| crystal | space group | system | theory | remark | result | experiment |
|---|---|---|---|---|---|---|
| tetragonal LiCd2GaS4 | I-42m, tetragonal | - | DFT-HSE06 | - | E_f -0.94 eV/atom | - |
| tetragonal VMnIr2 | P4/mmm, tetragonal | - | MACE-MPA-0 (machine-learned potential) | - | V/N 13.7 A^3/atom | - |
| orthorhombic Fe3Pd2Ni | Imma, orthorhombic | -0.8% biaxial strain in the (001) plane | DFT-PBEsol | - | longest Fe–neighbour distance in the first coordination sphere 2.743 angstrom; (001) out-of-plane strain 0.984 % | - |
| tetragonal Ti2MnPd2CoAl2 | P-4m2, tetragonal | - | DFT-r2SCAN | doubtful | total magnetic moment per atom 0.21 μB/atom | - |
| hexagonal CaAl2P2 | P6_3/mmc, hexagonal | - | DFT-r2SCAN | - | m_e* 0.35 m₀ | - |
| Sr3WO6 | C2/m | - | LAK | - | directional harmonic mean hole mass ⟨1/m_h*⟩⁻¹ 2.575 m₀; median optical transition energy E_med 8.548 eV | - |
| tetragonal Ru4CuPt3Al8 | I4/mmm, tetragonal | - | DFT-r2SCAN | - | computed energy gap 0.00 eV | - |
| tetragonal Sc2VPO8 | I-4m2, tetragonal | - | DD-r2SCANH | - | computed energy gap 5.35 eV | ScV0.5P0.5O4 (alloy, I41/amd): band gap 3.46 eV (295 K, diffuse reflectance) |